crystal & space group & case & method & remark & result & experimental value \\
\hline
MnFeGe4 & I422 & +2% biaxial strain in the (100) plane & PW91 & - & DOS within ~0.2 eV of E$_F$ 0.577 states/eV per atom & - \\
PtIr$_5$W$_6$ & Pmm2, no. 25 & 2.5 GPa & r2SCAN meta-GGA & - & longest Ir–X distance (X = first-shell neighbor) 2.811 angstrom; volume change -0.699 % & - \\
ScGaAl2N4 & P4mm & -1% uniaxial strain along [100] & DFT (PBE) & doubtful & static dielectric constant ε$_0$ 47 & - \\
NaSrIn3P4 & P-43m & - & DFT (PBE) & - & lowest optical phonon frequency at Γ (imaginary shown as negative) 65.15 cm^-1 & - \\
Hg4SSe2Te & P3m1 & - & SevenNet-0 (machine-learned potential) & - & lowest optical phonon frequency at Γ (imaginary shown as negative) 14.83 cm^-1 & - \\
GaIn$_2$Se$_2$S & - & 2D sheet, uniaxially strained by +1.5% along a shortest lattice vector & HSE06@PBE & - & calculated energy gap 2.3 eV & - \\
AlIn$_2$P$_3$ & P3m1, no. 156 & uniaxial strain ∥ [0001]: +1.6%, transverse dimensions constant & GLLB-SC & - & hole eff. mass (directional harmonic avg.) 0.247 m0 & - \\
hcp Li & P63/mmc & -2% uniaxial strain along [11-20] & DFT (PBE) & doubtful & lowest optical phonon frequency at Γ (imaginary shown as negative) 104.6 cm^-1 & - \\
SnSi3 & P-4m2 & +2% biaxial strain in the (110) plane & SevenNet-0 (machine-learned potential) & - & lowest optical phonon frequency at Γ (imaginary shown as negative) 124.0 cm^-1 & - \\
VCo$_4$GeO$_8$ & P1, no. 1 & - & PBE+U & - & a-axis length 5.935 angstrom; lattice parameter b 5.940 angstrom; lattice parameter c 5.974 angstrom & - \\
Sb & P6$_3$/mmc, no. 194 & - & r2SCAN meta-GGA & - & atomic volume 30 Å^3/atom & volume = 25.11 Å³/atom (diffraction) \\
rutile NiF2 & P42/mnm & - & revPBE & - & calculated min. direct gap 1.478 eV & band gap = 9.0 eV \\